Calculated properties

1. NbTaC₂(110) (space group P4/mmm), d_slab = 4.5 Å: PBE+SOC DOS near E_F (about ±0.2 eV) 0.406 states/eV per atom
2. InTlP₂ (space group R3m): r2SCAN0 theoretical min. direct gap 0.803 eV
3. rutile GeO₂(110), d_slab = 12.5 Å: revPBE+D3(BJ) E_vac − E_VBM 7.75 eV
4. ZrMoSe2Te2 (space group Pm), sheet, 1 layer: r²SCAN (remark: doubtful: it includes the strain energy of another functional's geometry) formation energy -0.71 eV/atom
5. BiSbSTe₂ (space group R3m), two-dimensional structure, 1-layer: HSE03 (remark: doubtful) E_vac − E_VBM 6.36 eV
6. matlockite-type BaFCl (space group P4/nmm), (100) surface, 8.9 Å film: HSE06@PBE E_vac − E_VBM 7.42 eV
7. SnGeTe₂(010) (space group Cm), d_slab = 6.4 Å: r²SCAN E_vac − E_VBM 4.86 eV
8. L12 Cu₃Au (space group Pm3̄m): SevenNet-l3i5 (machine-learned potential) formation energy -0.04 eV/atom [experiment: formation enthalpy = -29 kJ/mol, or -0.074 eV/atom (320 K)]
9. Sc₃In₄GaBAl₃N₁₂ (space group P3): BLYP (remark: doubtful: it includes the strain energy of another functional's geometry) energy of mixing ΔE_mix (reference states: Sc₃Ga₅BAl₃N₁₂ and Sc₃In₅BAl₃N₁₂, both in space group P31m) -4.582 meV per atom
10. SnO₂ (space group P6₃/mmc): GGA-PBEsol highest Gamma-point phonon wavenumber of the calculated cell 945.3 1/cm
11. AlInCs₂Br₂Cl₄ (space group I4/mmm): GGA-PBE formation energy -1.56 eV/atom
12. Cd₄YSbSO₃ (space group P4mm): GGA-PBE formation energy -1.01 eV/atom
13. MoW₂(001) (space group Fmmm), d_slab = 6.7 Å: GGA-PBEsol average nearest-neighbor distance ⟨d_NN⟩ 2.662 Å, separation of the film's two opposite outermost atomic planes 4.298 Å, closest atom–atom distance 2.662 Å
14. HfSTe, neutral hafnium vacancy defect (v_Hf) in a sheet, supercell size: 36 atoms: GGA-PBEsol separation of the outermost nuclei along the surface normal 3.398 Å, avg. 1NN radial relaxation around the defect (+ outward, − inward) 0.223 Å, maximum host-atom displacement Δr_max 0.223 Å
15. Cu₃InY₄ (space group Im3̄m): DFT-LDA DOS near E_F (about ±0.4 eV) 0.886 states/eV per atom, energy of mixing ΔE_mix (reference states: YCu and YIn, both in space group Pm3̄m) 61.48 meV per atom
16. CuAl₂ (space group P3̄m1): GGA-PBEsol DOS near E_F (about ±0.4 eV) 0.254 states/eV per atom